Calculated properties

With DFT (PBEsol), we obtain for Bi(Sn) in Sn2Ge4Se3Te3 [Cm, No. 8] (1-in-6 replacement) a lattice constant a of 7.112 Å, a lattice constant b of 12.47 Å, a lattice constant c of 7.402 Å, a mean distance from the doped site to its 6 nearest neighbours of 3.057 Å and a change in volume per atom of 0.076 %.
With DFT (PBE), we obtain for C(N) in zirconium nitride [P6_3/mmc, No. 194] (1-in-18 replacement) a lattice constant a of 3.198 Å, a lattice constant c of 5.504 Å, a mean distance from the doped site to its 6 nearest neighbours of 2.298 Å and a change in volume per atom of 0.435 %.
Calculations on Mn(Cu) in CuAl [R-3m, No. 166] (1-in-16 replacement) with DFT (PBEsol) yield a lattice constant a of 2.742 Å, a lattice constant c of 12.25 Å, a mean distance from the doped site to its 12 nearest neighbours of 2.666 Å and a change in volume per atom of -0.154 %.
With DFT (PBEsol), we obtain for tin dioxide [P3_221, No. 154] a lattice constant a of 5.234 Å, a lattice constant c of 6.248 Å, a density of 5.065 g/cm³, a mean distance to the nearest neighbour of 1.951 Å and a shortest distance between two atoms of 1.951 Å. In the lab, SnO2 (cassiterite, P42/mnm) shows a density of 6.8 g/cm³ (natural mineral, specific gravity).
Calculations on MgZnGe2O6 [R3, No. 146] with DFT (PBEsol) yield a lattice constant a of 4.971 Å and a lattice constant c of 13.83 Å.
Calculations on Mo(Hf) in HfTi3 [P4/mmm, No. 123] (1-in-8 replacement) with DFT (PBE) yield a lattice constant a of 2.968 Å, a lattice constant c of 8.373 Å, a mean distance from the doped site to its 12 nearest neighbours of 2.982 Å and a change in volume per atom of -1.349 %.
Calculations on MnRuP2 [Pmc2_1, No. 26] with DFT (PBE) yield a lattice constant a of 2.988 Å, a lattice constant b of 6.095 Å, a lattice constant c of 5.464 Å, a density of 7.276 g/cm³, a mean distance to the nearest neighbour of 2.275 Å and a shortest distance between two atoms of 2.244 Å.
With DFT (PBEsol), we obtain for Si(P) (next to 4 Al) in GaAl4P5 [I-4, No. 82] (1-in-15 replacement) a lattice constant a of 8.685 Å, a lattice constant c of 5.457 Å, a mean distance from the doped site to its 4 nearest neighbours of 2.418 Å and a change in volume per atom of 0.881 %.
Calculations on O substituting for N in δ′-Ti2N [I41/amd] (1 in 10) with DFT (PBEsol) yield a lattice constant a of 4.106 Å, a lattice constant c of 8.754 Å, a mean distance from the doped site to its 6 nearest neighbours of 2.065 Å and a change in volume per atom of -0.191 %.
With PBE+D3(BJ), we obtain for Sb substituting for Sn (next to 1 S and 5 Se) in TiSn2SSe5 [Cm] (1 in 6) a lattice constant a of 13.41 Å, a lattice constant b of 3.675 Å, a lattice constant c of 8.863 Å, a mean distance from the doped site to its 6 nearest neighbours of 2.721 Å and a change in volume per atom of 0.392 %.
Calculations on 1T-hafnium diselenide [P-3m1, No. 164] with PBE+D3(BJ) yield a lattice constant a of 3.714 Å, a lattice constant c of 6.080 Å, a density of 7.692 g/cm³, a mean distance to the nearest neighbour of 2.666 Å and a mean spacing of the layers of 6.080 Å. When HfSe2 (P-3m1) is measured, a = 3.748, c = 6.159 Å (octahedral coordination) and the density is 7.46 g/cm³.
Calculations on Si3As4 [P-43m, No. 215] with DFT-LDA yield a lattice constant a of 5.254 Å.
Calculations on SnPt4Se10 [C2/m] with PBE+D3(BJ) yield a lattice constant a of 11.97 Å, a lattice constant b of 3.803 Å, a lattice constant c of 14.04 Å, a density of 8.977 g/cm³, a mean distance to the nearest neighbour of 2.535 Å and a β of the conventional cell of 102.3 °.
Calculations on Si7C [P-4m2, No. 115] with DFT (PBEsol) yield a lattice constant a of 3.643 Å and a lattice constant c of 10.41 Å.
With r2SCAN meta-GGA, we obtain for strontium aluminum niobate [P4/mmm, No. 123] a lattice constant a of 3.931 Å, a lattice constant c of 7.791 Å, a density of 5.395 g/cm³, a mean distance to the nearest neighbour of 2.083 Å and a mean distance from Sr to its 12 nearest neighbours of 2.779 Å.
Calculations on SnGe7 [Amm2] with r2SCAN meta-GGA yield a lattice constant a of 4.095 Å, a lattice constant b of 8.199 Å and a lattice constant c of 11.60 Å.
Calculations on PbCdTe2 [R3m, No. 160] with PBE+D3(BJ) yield a lattice constant a of 4.534 Å, a lattice constant c of 24.98 Å, a density of 6.437 g/cm³, a mean distance to the nearest neighbour of 2.885 Å and a mean spacing of the layers of 8.328 Å.
Calculations on Ti substituting for Ga in Y2GaAlN4 [P2/m] (1 in 4) with DFT (PBEsol) yield a lattice constant a of 5.442 Å, a lattice constant b of 3.230 Å, a lattice constant c of 5.554 Å, a mean distance from the doped site to its 6 nearest neighbours of 2.152 Å and a change in volume per atom of -0.432 %.
Calculations on arsenic triselenide [R-3m, No. 166] with PBE+D3(BJ) yield a lattice constant a of 3.773 Å, a lattice constant c of 27.15 Å, a density of 5.755 g/cm³, a mean distance to the nearest neighbour of 2.659 Å and a mean spacing of the layers of 9.050 Å. Experiment gives As2Se3 (amorphous, glass) a density of 4.64 g/cm³.
With DFT-LDA, we obtain for thenardite (Na2SO4) [Fddd] a lattice constant a of 5.768 Å, a lattice constant b of 9.563 Å, a lattice constant c of 12.10 Å, a density of 2.826 g/cm³, a mean distance to the nearest neighbour of 1.711 Å and a mean distance from S to its 4 nearest neighbours of 1.484 Å. As measured, Na2SO4 (Fddd) has a = 5.868, b = 9.829, c = 12.302 Å (diffraction, on the paper's own axes) and a density of 2.7 g/cm³ (thenardite).
With DFT (PBEsol), we obtain for O3-sodium cobalt oxide [R-3m, No. 166] a lattice constant a of 2.898 Å, a lattice constant c of 15.40 Å, a density of 5.066 g/cm³, a mean distance to the nearest neighbour of 2.028 Å and a shortest distance between two atoms of 1.931 Å. Experimentally, it has a = 2.886, c = 15.587 Å (O3-type layered, 300 K, hexagonal setting, synchrotron powder XRD).
Calculations on Zn2CdHg3Te6 [Cm, No. 8] with r2SCAN meta-GGA yield a lattice constant a of 7.828 Å, a lattice constant b of 13.57 Å, a lattice constant c of 7.460 Å, a density of 6.751 g/cm³, a mean distance to the nearest neighbour of 2.730 Å and a β of the conventional cell of 90.01 °.
With DFT (PBE), we obtain for HfTiSi2 [Pmc21] a lattice constant a of 3.719 Å, a lattice constant b of 5.143 Å, a lattice constant c of 6.748 Å, a density of 7.269 g/cm³, a mean distance to the nearest neighbour of 2.538 Å and a shortest distance between two atoms of 2.433 Å.
Calculations on Co(Pt) in B19 TiPt (1-in-16 replacement) with DFT (PBE) yield a lattice constant a of 4.611 Å, a lattice constant b of 2.775 Å, a lattice constant c of 4.863 Å, a mean distance from the doped site to its 12 nearest neighbours of 2.747 Å and a change in volume per atom of -0.849 %.